Simulation summary

[PBEsol+D3] BeZnSn2As4 (space group I-42m): average volume per atom = 22.9 A^3/atom
[DFT-PBEsol] CdTiO3 (space group I4/mcm): average volume per atom = 11.0 A^3/atom [measured: CdTiO3 (Pna21): volume 11.03 Å³/atom (diffraction)]